GeSSe, two-dimensional crystal, -1.5% biaxial strain in its plane / PBEsol (remark: doubtful: the k-mesh, or the interpolation on it, may be too coarse; without LO-TO splitting) / highest-frequency Γ mode without LO–TO splitting 365 cm⁻¹
LaB6 (Pm-3m) / r2SCAN / formation energy -0.63 eV per atom [expt.: formation enthalpy -400.4 kJ/mol (298 K, solution calorimetry in Pt)]
ordered Ga0.5Al0.5N (Pmn21) / PBE / formation energy -0.91 eV per atom
Ag2AuIn3Sn2 (Pm) / PBE / formation energy -0.04 eV per atom
YSc2AlN4 (C2), -0.75% biaxial strain in the (100) plane / PBEsol / computed direct gap Eg,dir 0.217 eV
MgCuO2 (Amm2) / LDA (remark: doubtful: it includes the strain energy of another functional's geometry) / formation energy -1.73 eV per atom
CdGa2PbO6 (P-3m1) / PBE+D3(BJ) / atomic volume 12.7 Å^3/atom
HfGa4 (Im-3m) / PET-OMat-S (machine-learned potential) / atomic volume 24.3 Å^3/atom
Au4AgIn2Sn (Pmm2), -0.75% uniaxial strain along [100] / PET-OMAD-S (machine-learned potential) / atomic volume 19.7 Å^3/atom
ordered Hf0.5Zr0.5O2 (P21), -1.2% biaxial strain in the (001) plane / PBEsol / longest center-to-vertex distance in the O coordination polyhedron 2.245 angstrom / lattice strain perpendicular to the (001) planes 1.190 %
HfZrTi2N4 (Pmmm), +1.6% biaxial strain in the (010) plane / PBEsol / atomic volume 10.9 Å^3/atom
Mn2Os2O7 (Fd-3m) / r2SCAN / net magnetization 1.13 μ_B/atom
Nb2WMoO8 (Pmmm) / PET-OMat-S (machine-learned potential) (remark: doubtful: it relaxed to a cell whose proportions differ from the given one's by over 8%) / frequency of the lowest Γ-point optical mode (negative values denote imaginary frequencies) -94.54 cm⁻¹
MgS (F-43m) / PBE / crystal density 2.025 g/cc / mean nearest-neighbour distance 2.467 angstrom / a-axis lattice constant 5.697 angstrom / average distance from the Mg site to its 4 nearest neighbors 2.467 angstrom [expt.: a = 5.62 Å (zincblende); MgS (cubic, Fm-3m): density 2.68 g/cm³ (298 K)]
TiSnNbS6 (P3m1), -1% uniaxial strain along [11-20] / PBE+D3(BJ) / mean ε_trans 0.209 %
BeMn2S2Se (P3m1) / MACE-MPA-0 (machine-learned potential) (remark: not the ground state) / formation energy -0.57 eV per atom
ReSSe (P-6m2) / rVV10 / frequency of the lowest Γ-point optical mode (negative values denote imaginary frequencies) 23.94 cm⁻¹
ordered Hf0.5Ti0.5O2 (P21/m) / PBEsol / average distance from the Ti site to its 4 nearest neighbors 1.948 angstrom
V4Ag5 (I4/mmm) / PBEsol / density of states N(E) averaged over approximately EF ± 0.2 eV 0.638 states/eV per atom
WReSSe3, two-dimensional crystal, +1.5% biaxial strain in its plane / r2SCAN (remark: doubtful) / E_vac − EF 4.26 eV
ordered Cd0.5Zn0.5S (P3m1), P3m1 order with 38% unlike pairs / SevenNet-0 (machine-learned potential) / total energy minus that of the P3m1 configuration in which 25% of pairs are unlike -0.578 meV per atom
BaGe (P63/mmc), started as NiAs type / PET-OMAD-S (machine-learned potential) / atomic volume 34.8 Å^3/atom [expt.: BaGe (Cmcm): volume 32.45 Å³/atom (diffraction)]
Co4GeSi3 (R3), at 12 GPa / PBE / atomic volume 10.7 Å^3/atom
willemite-II Si3N4 (I-43d) / PBE (remark: doubtful) / harmonic mean of the directional hole effective masses 1.357 m_e
W2Si (Ibam) / AM05 / formation energy -0.22 eV per atom
ordered Cd0.2Zn0.8Se (I-4m2), -3% biaxial strain in the (100) plane / Stillinger-Weber (force field) / elastic strain energy 15.33 meV per atom / mean in-plane stress σ∥ (positive = tensile) -3.522 GPa
AuSn2Sb2 (C222), -0.75% uniaxial strain along [100] / PBEsol / density of states N(E) averaged over approximately EF ± 0.2 eV 0.495 states/eV per atom / elastic strain energy 0.229 meV per atom / applied uniaxial stress (σ > 0 for tension) -0.404 GPa
NiCuAl2 (P4/mmm) / r2SCAN / atomic volume 12.3 Å^3/atom
Sr2PrMn3O9 (C2/c) / PBE+U / a-axis lattice constant 9.566 angstrom / lattice parameter b 5.538 angstrom / unit-cell parameter c 13.34 angstrom / angle β between the conventional lattice vectors a and c 90.10 degrees
NiAs-type CrTe (P63/mmc), +1% uniaxial strain along [11-20] / WC / net magnetization 1.97 μ_B/atom [expt.: unstrained CrTe (P63/mmc): saturation moment per atom 1.25 μB (0 K)]
Y3InN4 (Cmmm) / PBE / atomic volume 14.4 Å^3/atom
monoclinic HfO2, +0.75% biaxial strain in the (001) plane / PBEsol / longest center-to-vertex distance in the Hf coordination polyhedron 2.229 angstrom / lattice strain perpendicular to the (001) planes -0.676 %